First-principles data

| formula | symmetry | case | expt. | functional | result |
|---|---|---|---|---|---|
| BiPtAc | R3m, #160 | - | - | r2SCAN+rVV10 | formation energy -1.06 eV per atom |
| GaLaBa2Te5 | Cmc21, #36 | - | - | r2SCAN+rVV10 | volume 36.7 Å³ per atom |
| CoAsO4 | Cmmm, #65 | non-spin-polarized | - | r2SCAN+U | theoretical band gap 0.72 eV |
| NaFe2F5 | P21/m | - | - | GGA-PBE | magnetic moment 0.00 μB per atom |
| NiNbP2 | Pnma, #62 | - | volume = 13.78 Å³/atom (diffraction) | GGA-PBE | volume 13.8 Å³ per atom |
| MnF4 | Pna21, #33 | - | MnF4 (phase not stated): formation enthalpy = -1108 kJ/mol, or -2.297 eV/atom (298 K) | r2SCAN+U | formation energy -2.43 eV per atom |
| NiMn2Ge2 | Pmma, #51 | - | - | r²SCAN | largest atomic moment 3.64 μB; magnetisation 1.09 T; size of the spin polarisation at Fermi level 21 %; lead of parallel spins over the best other order 6 meV per magnetic atom |
| Ni8P | I4/mmm, #139 | - | - | GGA-PBE | formation energy -0.12 eV per atom |
| Cr2FeLiO8 | P-4, #81 | - | - | r²SCAN | formation energy -1.80 eV per atom |
| Cu2OsZr2Mg | P-3m1, #164 | - | - | r²SCAN | volume 16.6 Å³ per atom |
| SrCa(CO3)2 | P21 | - | SrCa(CO3)2 (Pmc21): volume = 12.24 Å³/atom (diffraction) | r²SCAN | volume 13.2 Å³ per atom |
| Be3H4F2 | C2 | - | - | HSE | theoretical least direct gap 7.13 eV; density 1.39 g/cm³ |
| ScFeSi2O7 | C2, #5 | - | - | r2SCAN+U | formation energy -2.98 eV per atom |
| CaBeZnAs2 | P3m1 | - | - | HSE | theoretical band gap 1.28 eV |
| SnYbLi | P-6m2, #187 | non-spin-polarized | - | r²SCAN | shear modulus 30.6 GPa; Young's modulus 73.5 GPa |
| CoFeP | F-43m, #216 | transition: Curie | CoFeP (Pnma): Curie temperature = 425 K | PBE force theorem, Monte Carlo | Curie temperature by the force theorem 645 K |